Calculated properties

formula  symmetry  case  theory  remark  result  measured
As2O2Te  I4/mmm  -  HISS  without LO-TO splitting  highest phonon wavenumber at q = 0 (without LO–TO splitting) 410 cm-1  -
lanthanum iron antimonide La3FeSb  P4mm  -  HISS  -  frequency of the lowest Γ-point optical mode (negative values denote imaginary frequencies) 64.92 cm-1  -
Rb4HIBr2  P2/m  -  r2SCAN+rVV10  doubtful  hole effective mass (harmonic mean over directions) 6.846 m_0  -
scheelite-type barium tungstate  I41/a  +3.6% shear strain between [110] and [001]  HSE06  without LO-TO splitting  highest phonon wavenumber at q = 0 (without LO–TO splitting) 960 cm-1  unstrained BaWO4 (scheelite, tetragonal, I41/a): highest zone-centre phonon 924 cm⁻¹ (powder, Raman)
rock-salt strontium oxide  -  -  TPSS  -  calculated band gap 3.44 eV  band gap 5.7 eV
iridium ruthenium nickel silicide IrRuNi2Si2  P4mm  -  vdW-DF-C09  -  magnetization M 0.02 μB per atom  -
cesium lead bromide  R-3c  -  DD-RSH-CAM  -  calculated direct band gap 3.258 eV  -
Ga2Al2N3P  Cmm2  +1% biaxial strain in the (001) plane  PBEsol  -  calculated direct band gap 0.255 eV  -